GaScAl2N4 in R-3m was studied in DFT (PBEsol), where its formation energy per atom equals -1.2 eV per atom.

Within PET-OMat-S (machine-learned potential), Ti2HfCN2 in No. 156 is found to have a formation energy per atom of -1.5 eV per atom.

LaNi2P2 in I4/mmm was studied in DFT (PBEsol), where its formation energy per atom equals -1.1 eV per atom.

Ni3P in No. 182 was studied in DFT (r2SCAN), where its formation energy per atom equals -0.1 eV per atom. When Ni3P (I-4) is measured, the formation enthalpy is -220 kJ/mol, or -0.57 eV/atom.

AgMo in No. 129 was studied in PET-OMat-S (machine-learned potential), where its formation energy per atom equals 0.4 eV per atom.

SiGeO4 in Cmmm was studied in DFT (LDA) (remark: doubtful: it includes the strain energy of another functional's geometry), where its formation energy per atom equals -2.5 eV per atom.

Within MACE-MPA-0 (machine-learned potential), MgHgO2 in No. 115 is found to have a formation energy per atom of -1.5 eV per atom.

tetragonal TiH2 was studied in rSCAN (remark: doubtful: it includes the strain energy of another functional's geometry), where its formation energy per atom equals -0.6 eV per atom. Experimentally, it has a formation enthalpy of -144.3 kJ/mol (298.15 K).

Within revPBE, HfZrC2 in No. 123 is found to have a formation energy per atom of -0.9 eV per atom.

CrB-type NbB was studied in DFT (PBEsol), where its formation energy per atom equals -0.8 eV per atom.

In4Sb3P in No. 215 was studied in SCAN, where its formation energy per atom equals -0.2 eV per atom.

ZrTa2C3 in No. 164 was studied in DFT (PBE) (remark: doubtful: it includes the strain energy of another functional's geometry), where its formation energy per atom equals -0.8 eV per atom.

Within PET-OMAD-S (machine-learned potential), NaCl-type LiI is found to have a formation energy per atom of -1.3 eV per atom. In the lab, it shows a formation enthalpy of -64.8 kcal/mol (single crystal, 298 K).

HfNbC2 in No. 164 was studied in DFT (PBEsol), where its formation energy per atom equals -0.3 eV per atom.

Within PET-OMAD-S (machine-learned potential), TiNb3C4 in No. 221 is found to have a formation energy per atom of -0.7 eV per atom.

ZrWN in No. 156 was studied in DFT (PBE), where its formation energy per atom equals -0.8 eV per atom.

Within revTPSS, AlIn2N2P in No. 119 is found to have a formation energy per atom of -0.3 eV per atom.

Within DFT (PBE), MgCdSe2 in No. 160 is found to have a formation energy per atom of -0.9 eV per atom.

Within DFT (PBEsol), HfZrMo2N4 in No. 123 is found to have a formation energy per atom of -1.1 eV per atom.

wurtzite BP was studied in DFT (PBEsol), where its formation energy per atom equals -0.4 eV per atom. In the lab, BP (F-43m) shows a formation enthalpy of -115 kJ/mol (give or take 0.024, from β-rhombohedral boron and white phosphorus, at 298 K, by fluorine combustion calorimetry).

YScAl2N4 in R-3m was studied in DFT (PBEsol), where its formation energy per atom equals -1.5 eV per atom.

Within PET-OMAD-S (machine-learned potential), CsK2La3S6 in No. 12 is found to have a formation energy per atom of -1.8 eV per atom.

Within DFT (PBEsol), YSc3Ni4Bi4 in No. 215 is found to have a formation energy per atom of -0.7 eV per atom.

TiSiC2 in No. 160 was studied in DFT (r2SCAN) (remark: doubtful: it includes the strain energy of another functional's geometry), where its formation energy per atom equals -0.2 eV per atom.